Simulation summary

Cs2AgYCl6 in Fm-3m, on the lattice of Cs2NaYCl6 | LDA | hole effective mass m_h* harmonically averaged over directions 0.847 m_0
ZnHgS2 in Cm, +1.6% biaxial strain in (001), no Poisson relaxation | HSE06@PBE | calculated minimum direct energy gap 1.382 eV
AgAl2Sr in P4/mmm | PET-OMat-S (machine-learned potential) | c44 39.50 GPa | Poisson's ratio from the Hill-averaged bulk and shear moduli 0.285
bct tin in I4/mmm, biaxial ε_∥ = -2.4%, (110) plane | PBEsol | cell volume per atom 26.1 Å3/atom [measured: unstrained Sn (I4/mmm): volume = 29.51 Å³/atom (diffraction)]
Pt15CoZr4 in P4/mmm | PBE | cell volume per atom 16.2 Å3/atom
NbW in Cmmm | PBE | cell volume per atom 16.9 Å3/atom
CdPbSSe in R3m, ε_[0001] = -1%, uniaxial | PBEsol | avg. transverse strain ε_T 0.341 %
calcium fluoride in Pmc21 | PBE | length of lattice vector a 3.539 angstrom | lattice parameter b 4.166 angstrom | lattice parameter c 5.982 angstrom | ρ 2.939 g/cm³ | nearest-neighbor distance averaged over all atoms 2.284 angstrom | minimum first-shell coordination distance d_min of Ca 2.220 angstrom [measured: CaF2 (Fm-3m): density = 3.18 g/cm³ (natural)]
alpha-beryllia, ε_[0001] = -1.6%, uniaxial | PBEsol | strain energy 2.607 meV/atom | σ_uniaxial (tensile > 0) -7.215 GPa
CuPt-ordered In2AsSb in R3m | r2SCAN (remark: doubtful: it includes the strain energy of another functional's geometry) | formation energy per atom -0.29 eV/atom
aluminium fluoride in Pm-3m | PBE | lowest zone-center optical phonon frequency (negative if imaginary) 221.3 1/cm
ZnMg3S4 in Pm-3m, biaxial ε_∥ = -2.25%, (001) plane | PET-OMAD-S+D3(BJ) (machine-learned potential) | strain energy 10.89 meV/atom | average in-plane normal stress (+ tensile, − compressive) -4.906 GPa
1T-titanium diselenide, biaxial ε_∥ = +1.5%, (0001) plane | PBE+D3(BJ) | calculated bandgap 0.00 eV [measured: unstrained TiSe2 (1T, normal (undistorted) phase, P-3m1): band gap = 0.08 eV (single crystal, ARPES)]
Nb3Ta2C5 in R-3m | r2SCAN+D3(BJ)-ATM (remark: doubtful: it includes the strain energy of another functional's geometry) | formation energy per atom -0.72 eV/atom
TiSi3O8 in C2 | PBE | mean bond length between the Ti site and its 4 nearest neighbours 1.812 angstrom
NiPdCo2Ge4 in Pm, biaxial ε_∥ = +1.5%, (001) plane | PBEsol | cell volume per atom 13.8 Å3/atom
BC2N in Pmm2 | PBE+D3 | cell volume per atom 5.9 Å3/atom
ScNbH2 in Pmmm | PBE | cell volume per atom 11.6 Å3/atom
Sn2GeSiO8 in Cmm2, biaxial ε_∥ = -2.4%, (010) plane | HSE06@PBE | calculated bandgap 3.85 eV
YNb3C3 in P-6m2, +1.5% biaxial strain in the (0001) plane | PBE | cell volume per atom 16.4 Å3/atom
ZrHf3O8 in P-4m2 | HSE06@PBE | calculated minimum direct energy gap 6.416 eV
Ni2PdCo3 in P3m1 | EAM (force field) | G_VRH 63.79 GPa | polycrystalline Young's modulus (Hill) 170.6 GPa | c11 277.3 GPa | c12 129.4 GPa | c13 112.1 GPa | c33 308.4 GPa
In2Ga2Se3Te in P3m1, -4.5% biaxial strain in the (0001) plane, other dimensions held | PBE+D3(BJ) | calculated bandgap 0.00 eV
SnSrBr4 in P4/nmm, P = 1 GPa | rVV10 | electron effective mass 0.49 m_0
Ti2NbN3 in I4/mmm, -1.2% biaxial strain in the (001) plane | optB88-vdW | calculated bandgap 0.00 eV
L10 NiFe, +2% biaxial strain in (001), no Poisson relaxation | r2SCAN | density of electronic states g(E) within roughly 0.2 eV on either side of the Fermi level 0.626 states/eV per atom | mean Fermi velocity ⟨v_F⟩ 4.925 10⁵ m/s | degree of spin polarisation around E_F -54.46 % | maximum local spin moment 2.917 Bohr magnetons [measured: unstrained Fe0.5Ni0.5 (alloy, Fm-3m): ordered moment = 2.54 μB (single crystal, for Fe, 300 K, disordered, neutron scattering)]
ZnMgO2 in R-3m, ε_[11-20] = +0.5%, uniaxial | rigid-ion Morse (force field) | cell volume per atom 9.3 Å3/atom
Ag8S in Immm | TPSS | density of electronic states g(E) within roughly 0.2 eV on either side of the Fermi level 0.179 states/eV per atom
PbMnF6 in P4/mmm, cell parameters taken from HgPbF6 | PBE+D3(BJ) | nearest-neighbor distance averaged over all atoms 2.045 angstrom | mean bond length between the Mn site and its 6 nearest neighbours 2.060 angstrom
AgCaAs in P63/mmc, cell parameters taken from SrAgAs | PBE+D3(BJ) | G_VRH 21.66 GPa | polycrystalline Young's modulus (Hill) 54.55 GPa | c11 97.44 GPa | c12 51.94 GPa | c13 7.14 GPa | c33 50.63 GPa
GaAl3O6 in Cm | PBE | lowest zone-center optical phonon frequency (negative if imaginary) 153.2 1/cm
TiTaGeSi3 in C222 | r2SCAN+rVV10 | cell volume per atom 14.6 Å3/atom